Crystal; Space group; Theory; Result; expt.
UCuAs2; #129; r2SCAN meta-GGA; total magnetic moment per atom 0.61 Bohr magnetons per atom; saturation moment per atom 0.3175 μB (single crystal, magnetisation)
BaLi4As2; R-3m; PET-OMat-S (machine-learned potential); lowest optical-branch frequency at the BZ center (negative for an imaginary mode) 73.86 cm^-1; -